{"compound": "NiPtGa", "space_group": "P63/mmc", "method": "r²SCAN", "electric field gradient V_zz at Ni [×10²¹ V/m²]": 0.96, "EFG asymmetry parameter η at the Ni site": 0.00, "abs(C_Q) for Ni [MHz]": 3.76, "max. NQR freq. (Ni) [MHz]": 1.88, "electric field gradient V_zz at Ga [×10²¹ V/m²]": 7.37, "EFG asymmetry parameter η at the Ga site": 0.00}
{"compound": "Co2PdZn8", "space_group": "Immm", "method": "r²SCAN", "electric field gradient V_zz at Co [×10²¹ V/m²]": 6.82, "EFG asymmetry parameter η at the Co site": 0.70, "abs(C_Q) for Co [MHz]": 69.2, "max. NQR freq. (Co) [MHz]": 14.1, "electric field gradient V_zz at Pd [×10²¹ V/m²]": -3.13, "EFG asymmetry parameter η at the Pd site": 0.09}
{"compound": "C20H6F10N2", "space_group": "P-1", "method": "r2SCAN+rVV10", "electric field gradient V_zz at N [×10²¹ V/m²]": -10.1, "EFG asymmetry parameter η at the N site": 0.27, "abs(C_Q) for N [MHz]": 4.99, "max. NQR freq. (N) [MHz]": 4.08}
{"compound": "GaSn2Zr6", "space_group": "P-62m", "method": "r²SCAN", "electric field gradient V_zz at Ga [×10²¹ V/m²]": -4.64, "EFG asymmetry parameter η at the Ga site": 0.00, "abs(C_Q) for Ga [MHz]": 19.2, "max. NQR freq. (Ga) [MHz]": 9.60, "electric field gradient V_zz at Sn [×10²¹ V/m²]": 11.2, "EFG asymmetry parameter η at the Sn site": 0.00}
{"compound": "O3SnSr", "space_group": "C2/c", "method": "r²SCAN", "electric field gradient V_zz at Sr [×10²¹ V/m²]": 4.20, "EFG asymmetry parameter η at the Sr site": 0.61, "abs(C_Q) for Sr [MHz]": 30.9, "max. NQR freq. (Sr) [MHz]": 5.00, "expt.": "O3SnSr (Pnma): field gradient asymmetry = 0.73 (for Sr, by nuclear magnetic resonance), quadrupole coupling = 31.6 MHz (for Sr, for ⁸⁷Sr, by nuclear magnetic resonance)"}
{"compound": "2H-AlN", "method": "r²SCAN", "electric field gradient V_zz at Al [×10²¹ V/m²]": 0.48, "EFG asymmetry parameter η at the Al site": 0.00, "abs(C_Q) for Al [MHz]": 1.71, "max. NQR freq. (Al) [MHz]": 0.512, "electric field gradient V_zz at N [×10²¹ V/m²]": 0.00, "expt.": "quadrupole coupling = 1.914 MHz (for Al, for ²⁷Al, by nuclear magnetic resonance, on a single crystal)"}
{"compound": "C2GaMn4", "space_group": "Cmcm", "method": "r²SCAN", "electric field gradient V_zz at Ga [×10²¹ V/m²]": 3.05, "EFG asymmetry parameter η at the Ga site": 0.53, "abs(C_Q) for Ga [MHz]": 12.6, "max. NQR freq. (Ga) [MHz]": 6.59, "electric field gradient V_zz at C [×10²¹ V/m²]": -0.64, "EFG asymmetry parameter η at the C site": 0.87}
{"compound": "C3H10N10O", "space_group": "P-1", "method": "r2SCAN+rVV10", "electric field gradient V_zz at O [×10²¹ V/m²]": -18.7, "EFG asymmetry parameter η at the O site": 0.90, "abs(C_Q) for O [MHz]": 11.6, "max. NQR freq. (O) [MHz]": 3.12}
{"compound": "YbCuGe", "space_group": "P63/mmc", "method": "r²SCAN", "electric field gradient V_zz at Cu [×10²¹ V/m²]": 5.36, "EFG asymmetry parameter η at the Cu site": 0.01, "abs(C_Q) for Cu [MHz]": 28.5, "max. NQR freq. (Cu) [MHz]": 14.3, "electric field gradient V_zz at Ge [×10²¹ V/m²]": 2.33, "EFG asymmetry parameter η at the Ge site": 0.03}
{"compound": "Gd2H4Se", "space_group": "R-3m", "method": "r²SCAN", "electric field gradient V_zz at Gd [×10²¹ V/m²]": 6.92, "EFG asymmetry parameter η at the Gd site": 0.02, "abs(C_Q) for Gd [MHz]": 212, "max. NQR freq. (Gd) [MHz]": 106, "electric field gradient V_zz at Se [×10²¹ V/m²]": 3.71, "EFG asymmetry parameter η at the Se site": 0.01}
{"compound": "Ge2S6Si", "space_group": "Ibam", "method": "r²SCAN", "electric field gradient V_zz at Ge [×10²¹ V/m²]": 1.19, "EFG asymmetry parameter η at the Ge site": 0.85, "abs(C_Q) for Ge [MHz]": 5.63, "max. NQR freq. (Ge) [MHz]": 0.882, "electric field gradient V_zz at Si [×10²¹ V/m²]": -0.95, "EFG asymmetry parameter η at the Si site": 0.24}
{"compound": "Ca3Ge(SO4)2(OH)6·3H2O", "space_group": "P63/mmc", "method": "r²SCAN", "electric field gradient V_zz at Ca [×10²¹ V/m²]": -2.41, "EFG asymmetry parameter η at the Ca site": 0.41, "abs(C_Q) for Ca [MHz]": 2.37, "max. NQR freq. (Ca) [MHz]": 0.500, "electric field gradient V_zz at Ge [×10²¹ V/m²]": 0.29, "EFG asymmetry parameter η at the Ge site": 0.00}